DFT results

When HfZrH4 (C2/m) is calculated with DFT-PBE, the volume per atom is 8.9 Å³/atom.
We ran DFT-PBEsol on the (101) surface plane of tetragonal BeTa2 (I4/mcm, tetragonal) (5.6 Å film) and found that its electron work function is 4.21 eV.
We ran DFT-PBEsol on a Cd-for-In substitution in trigonal Al2InP3 (P3m1, trigonal) (1 in 4) and found that its a-axis length is 3.937 Å, its c is 9.793 Å, its mean dopant–neighbour distance over the 4 closest atoms is 2.496 Å and its ΔV_atom/V_atom is -0.537 %.
We ran MACE-MPA-0+D3(BJ) (machine-learned potential) on a sheet of SnSSe (C2/m) (1 layer) and found that its energy of cleavage is 0.38 J m-2.
When rhombohedral STe2Zr3 (R32, rhombohedral) is calculated with DFT-r2SCAN, the incompressibility is 109 GPa.
We ran LAK on a 2D sheet of MoTe6W2 and found that its conduction band minimum below the vacuum level is 3.36 eV.
When orthorhombic CrFeRh2 (Pmmm, orthorhombic) is calculated with DFT-PBEsol (remark: doubtful), the a-axis length is 2.631 Å, the length of lattice vector b is 3.586 Å, the c is 5.291 Å, the volumetric mass density is 10.43 g/cm3, the average nearest-neighbor distance is 2.585 Å and the shortest interatomic contact is 2.583 Å.
When tetragonal CuO2Sn (P4mm, tetragonal) is calculated with r²SCAN+D3(BJ), the DOS within ~0.2 eV of EF is 0.235 states/eV per atom and the mean Fermi velocity ⟨vF⟩ is 5.190 10⁵ m/s.
When a neutral missing As atom (6-fold site) in orthorhombic As2Sc2Se2Zr (Pmmm, orthorhombic) (28-atom cell) is calculated with DFT-PBEsol, the DOS within ~0.4 eV of EF is 0.465 states/eV per atom.
When monoclinic Al3AsBi2Ga3Sb3 (Cm, monoclinic) is calculated with DFT (LDA) (remark: doubtful: it includes the strain energy of another functional's geometry), the formation energy is -0.09 eV atom⁻¹.
We ran SevenNet-l3i5 (machine-learned potential) on the (100) surface plane of tetragonal VS2 (vanadium disulfide) (P4_2/mnm, tetragonal) (8.5 Å film) and found that its surface energy σ is 0.02 J m-2.
When orthorhombic Ge3O8Si (Pmmm, orthorhombic) is calculated with DFT-r2SCAN (remark: doubtful: it includes the strain energy of another functional's geometry), the formation energy is -2.09 eV atom⁻¹.
When P substituting for Ge (site 2 of 2) in Si3CGe2 (P3m1) (25% P) is calculated with DFT-PBEsol, the a-axis length is 3.594 Å, the c is 9.011 Å, the mean dopant–neighbour distance over the 4 closest atoms is 2.283 Å and the ΔV_atom/V_atom is -3.759 %.
We ran DFT-PBEsol on monoclinic GdGaO3 (gadolinium orthogallate) (C2/m, monoclinic) and found that its computed band-gap energy is 2.46 eV.
When the (010) surface plane of monoclinic Al3As3GaP (Cm, monoclinic) (10.0 Å film) is calculated with DFT-PBE, the average nearest-neighbor distance is 2.414 Å, the film thickness t from the outermost nuclear positions is 8.566 Å and the shortest interatomic contact is 2.338 Å.
When a sheet of Ge2SSe (Pmc21) (4 layers) is calculated with PBE+rVV10L (remark: doubtful), the valence band maximum below the vacuum level is 4.43 eV. In the lab, Ge2SSe (alloy, Pnma) shows an ionisation energy of 5.6 eV (XPS).
We ran DFT-PBEsol on rhombohedral Al2BiO6Sc (R3, rhombohedral) and found that its volume per atom is 10.4 Å³/atom.
We ran PBE0 on BaSe2 (C2/c) and found that its computed band-gap energy is 2.08 eV.
We ran DFT-PBEsol on a neutral N self-interstitial in tetragonal TiN (titanium nitride) (I4/mmm, tetragonal) (under -1% of biaxial strain in the (001) plane, 32-atom cell) and found that its DOS within ~0.4 eV of EF is 0.368 states/eV per atom.
When the (110) surface of rock-salt PbSe (Fm-3m) (8.6 Å film) is calculated with HSE06@PBE, the computed band-gap energy is 1.68 eV. In experiments on bulk PbSe (Fm-3m), the band gap is 0.27 eV (powder, diffuse reflectance).
When a Sn-for-Sb substitution (site 1 of 2) in monoclinic Al4As3GaSb2 (Cm, monoclinic) (1 in 6) is calculated with DFT-HSE06 (remark: doubtful), the net magnetic moment of the simulation cell (spin only) is 0.000 μB and the highest spin magnetic moment among all atomic sites is 0.000 μB.
We ran rSCAN on a neutral missing Ge atom in a sheet of GeH (germanium monohydride) (36-atom cell) and found that its conduction band minimum below the vacuum level is 4.72 eV.
We ran DFT-PBE on wurtzite CdS (P63mc) and found that its volume per atom is 26.1 Å³/atom. Measurements on it find a volume of 25.12 Å³/atom (diffraction).
We ran DFT-PBEsol on the (001) surface plane of C11b molybdenum disilicide (3.9 Å film) and found that its computed band-gap energy is 0.00 eV.